Calculated properties

When SrPbTiSnO₆ (Pmmm) is calculated with r2SCAN, the calculated direct band gap is 3.221 eV.
When Rb2AgBiCl6 (P4/mmm) is calculated with LAK (remark: doubtful: the gap is so narrow that the bands may be crossed or inverted), the calculated direct band gap is 0.092 eV.
We ran AM05 on NaCuLu₂O₄ (I4̄m2) (remark: doubtful: the gap is so narrow that the bands may be crossed or inverted) and found that its calculated direct band gap is 1.443 eV.
In the lab, unstrained TeO2 (alpha-TeO2 (paratellurite), P41212) shows a smallest direct gap of 3.79 eV (powder, diffuse reflectance spectroscopy). When γ-TeO2 (P212121) (+0.75% biaxial strain in the (001) plane) is calculated with PBE, the calculated direct band gap is 3.123 eV.
We ran PBE0 on TiSi₇C₈ (P3m1) and found that its calculated direct band gap is 3.002 eV.
We ran PBEsol on SnSi₂O₆ (C2) ((001) biaxial strain, ε = +0.8%) and found that its calculated direct band gap is 3.492 eV.
In the lab, GaAl3N4 (alloy, P63mc) shows a band gap of 5.2 eV (film, doped, 295 K, photoluminescence). We ran PBEsol on GaAl3N4 (Pm) and found that its calculated direct band gap is 3.477 eV.
When In₂GaAlO₆ (R3) is calculated with HSE06, the calculated direct band gap is 3.962 eV.